Crystal, Symmetry, System, Theory, Remark, Result, measured
HfNbCN, P4/mmm, "P substituting for C, 25% P", GGA-PBE, -, cell parameter a 3.242 Å; length of lattice vector c 4.659 Å; mean distance between the dopant and its 6 nearest neighbours 2.474 Å; ΔV_atom/V_atom 6.382 %, -
Sn5SiGe6, P3m1, "neutral Sn vacancy (site 1 of 5), 36-atom cell", RPBE, -, theoretical HOMO-LUMO energy gap ΔEHL 0.000 eV, -
PtSSe, P2_1/m, -, PBE+D3(BJ), -, density of states within about 0.4 eV of the Fermi energy 0.196 states/eV per atom, -
AlGa2As2P, I-4m2, "neutral Ga vacancy, 30-atom cell", GGA-PBE, -, mean outward NN displacement Δr around the defect -0.159 Å; largest atomic shift in the host crystal 0.255 Å, -
TiGeO4, Cmmm, "(010) surface, 6.4 Å film", PBE0, -, E_vac − E_CBM 5.27 eV, -
Cu8PdMg3, P-4m2, "neutral Cu vacancy (6-fold site), 24-atom cell, from the pure elements", GGA-PBEsol, -, formation enthalpy 1.17 eV, -
tetragonal sodium metaniobate, P4/mbm, -, GGA-PBE, doubtful: it includes the strain energy of another functional's geometry, enthalpy of formation -2.51 eV/atom, NaNbO3 (Pbcm): formation enthalpy = -1315.9 kJ/mol (298 K)
2H-SiC, P63mc, "Ge substituting for C, 1 in 18", DFT-LDA, -, cell parameter a 3.099 Å; length of lattice vector c 5.096 Å; mean distance between the dopant and its 4 nearest neighbours 2.170 Å; ΔV_atom/V_atom 4.478 %, -
(11-20) ZnMgO2 surface, P3m1, 4.9 Å film, HSE06+D3(BJ), -, ionisation energy 6.78 eV, -
ZnGe2SiTe2, R3m, -, PBE+D3(BJ), -, density of states within about 0.4 eV of the Fermi energy 0.236 states/eV per atom, -
TeSe, C2, -, HSEsol, -, theoretical largest gap near EF 1.036 eV; theoretical HOMO-LUMO energy gap ΔEHL 1.036 eV, "Se0.5Te0.5 (alloy, P3121): optical gap = 0.75 eV (approximate, nominal composition, optical absorption)"
fcc cobalt metal, -, -, GGA-PBEsol, -, density of states within about 0.4 eV of the Fermi energy 1.069 states/eV per atom; spin polarisation in the vicinity of the Fermi level -68.12 %; maximum spin magnetic moment on a single atom 1.688 μB, "Co (cubic close-packed (fcc), nanocrystalline, Fm-3m): ordered moment = 1.8 μB (film, 21.6 nm, for Co, 300 K, SQUID magnetometry)"
Nb2TaC3, P-3m1, "Ti replacing Nb, 1 in 8", GGA-PBE, -, density of states within about 0.4 eV of the Fermi energy 0.351 states/eV per atom, -
(110) silicon(IV) selenide surface, I-42d, 6.3 Å film, GGA-PBE, -, theoretical bandgap 1.83 eV, bulk SiSe2 (phase not stated): band gap = 2.4 eV
L10 PdPt, P4/mmm, -, TPSS, doubtful: it includes the strain energy of another functional's geometry, ΔE_mix vs. Fm-3m Pt and Fm-3m Pd -27.86 meV/atom, -
(110) CaLi2Si surface, P4/mmm, 10.0 Å film, GGA-PBE, -, specific surface energy 0.38 J m⁻², -
GaIn4As2Sb3, R3m, -, GGA-PBEsol, -, lowest optical-branch frequency at the BZ center (negative for an imaginary mode) 25.93 1/cm, -
SnCuO2, P4mm, -, PBE+D3(BJ), -, cell parameter a 3.864 Å; length of lattice vector c 4.014 Å; volumetric mass density 5.935 g/cc; mean distance to the closest neighbouring atom 2.037 Å; avg. interlayer spacing 4.014 Å, -
boron nitride, P-6m2, "sheet, 3 layers", HSEsol, -, E_vac − E_CBM 0.94 eV, "BN (cubic, F-43m): electron affinity = -0.3 eV"
Ti2ZrHfO8, Pm, -, MACE-MPA-0+D3(BJ) (machine-learned potential), -, volume per atom 18.2 A^3/atom, -
VScGe4, F222, -, DFT-LDA, doubtful: it includes the strain energy of another functional's geometry, enthalpy of formation -0.36 eV/atom, -
(101) Pb2Rh surface, I4/mcm, 4.4 Å film, r2SCAN meta-GGA, -, electron work function 4.13 eV, -
HgIn2Te4, I-42m, -, GGA-PBEsol, -, volume per atom 34.2 A^3/atom, HgIn2Te4 (I-4): volume = 33.81 Å³/atom (diffraction)
Pt2S2SeTe, Cm, "(010) surface, 7.5 Å film", GGA-PBE, doubtful: it includes the strain energy of another functional's geometry, specific surface energy 0.97 J m⁻², -